First-principles data

At the PET-OMAD-S (machine-learned potential) level, Cu8Si3Ge in I4mm shows a cell volume per atom of 13 Å3/atom.

According to SevenNet-l3i5 (machine-learned potential), ScAg5 in Amm2 has a cell volume per atom of 18 Å3/atom.

According to DFT (PBEsol), Zr4Ag in I4/m has a cell volume per atom of 21 Å3/atom.

According to DFT (PBEsol), Sc6Zr3S2O in C2/m has a cell volume per atom of 20 Å3/atom.

At the PET-OMAD-S (machine-learned potential) level, Ta2Ti3C5 in Immm shows a cell volume per atom of 10 Å3/atom.

At the rigid-ion Morse (force field) level, Mg2ZrO4 in C2/m shows a cell volume per atom of 13 Å3/atom.

According to EAM (force field), Zr2PdAl2 in P4/mbm has a cell volume per atom of 19 Å3/atom.

At the PET-OMat-S (machine-learned potential) level, Hf8Co4Cu3Rh in I4/mmm shows a cell volume per atom of 16 Å3/atom.

At the r2SCAN meta-GGA level, Sc4HfAl2 in R-3m shows a cell volume per atom of 21 Å3/atom.

At the r2SCAN meta-GGA level, Zr4NiP in P4/mcc shows a cell volume per atom of 19 Å3/atom.

According to DFT (PBEsol), ZrPt8 in C2/m has a cell volume per atom of 15 Å3/atom.

According to MACE-MPA-0 (machine-learned potential), VCr7 in Cmmm has a cell volume per atom of 12 Å3/atom.

At the HSE06 hybrid DFT level, GdMnSb2O8 in P2 shows a cell volume per atom of 12 Å3/atom.

According to MACE-MPA-0 (machine-learned potential), MgCo5Ga4 in P4/mmm has a cell volume per atom of 12 Å3/atom.

At the DFT (PBEsol) level, Ba5SnS6 in C2/m shows a cell volume per atom of 30 Å3/atom.

According to HSE06 hybrid DFT, Cd3Zn2SeTe4 in Imm2 has a cell volume per atom of 31 Å3/atom.

According to r2SCAN+D3(BJ), Pd5BiSe2 in I4/mmm has a cell volume per atom of 19 Å3/atom.

At the SevenNet-0+D3(BJ) (machine-learned potential) level, ScSi2TaO8 in I-4m2 shows a cell volume per atom of 10 Å3/atom.

According to PET-OMat-S (machine-learned potential), Sr4Ca4Mg3Ag in P1 has a cell volume per atom of 39 Å3/atom.

At the rev-vdW-DF2 level, Bi3Se4 in R-3m shows a cell volume per atom of 29 Å3/atom. As measured, it has a volume of 29.67 Å³/atom (diffraction).

At the r2SCAN meta-GGA level, BaRu2BP in I4mm shows a cell volume per atom of 19 Å3/atom.

At the PET-OMat-S (machine-learned potential) level, Ga3BN2As2 in P1 shows a cell volume per atom of 15 Å3/atom.

At the PET-MAD-S 1.6 (machine-learned potential) level, Nb3B4 in Immm shows a cell volume per atom of 11 Å3/atom. Experiment gives it a volume of 10.97 Å³/atom (diffraction).

According to r2SCAN meta-GGA, K2VBr6 in C2/m has a cell volume per atom of 31 Å3/atom.

According to r2SCAN meta-GGA, SrCa2Mg3O6 in C2/m has a cell volume per atom of 12 Å3/atom.

At the rev-vdW-DF2 level, MoOICl3 in P1 shows a cell volume per atom of 25 Å3/atom.

At the r2SCAN meta-GGA level, SrPdP in Amm2 shows a cell volume per atom of 22 Å3/atom.

At the HSE06 hybrid DFT level, Ca4As2ClI in C2/m shows a cell volume per atom of 29 Å3/atom.

At the DFT (PBEsol) level, Ta16Cu2Au2Al3Ga in I422 shows a cell volume per atom of 17 Å3/atom.

According to DFT (PBEsol), Ba2AuP in I4/mmm has a cell volume per atom of 29 Å3/atom.

At the r2SCAN meta-GGA level, Cr12SnSi3 in Fm-3 shows a cell volume per atom of 12 Å3/atom.

At the HSE06 hybrid DFT level, K4Pd2TeSe3 in Cm shows a cell volume per atom of 30 Å3/atom.